Computed values

[r2SCAN] BeCu2SiTeSe3 (P1), P1 site ordering, fraction of unlike pairs = 50%: electronic DOS in a window of about ±0.4 eV centered on the Fermi energy = 0.229 states/eV per atom
[HSE06] Ba2MnTeO6 (P4/mmm), P4/mmm site ordering, fraction of unlike pairs = 33%: electronic DOS in a window of about ±0.4 eV centered on the Fermi energy = 0.086 states/eV per atom, spin polarization ratio near the Fermi energy = 34.71 %, largest on-site spin moment = 3.808 μB; vs experiment: Ba2MnTeO6 (Fm-3m): ordered moment 4.34 μB (for Mn, 2.1 K, neutron powder diffraction)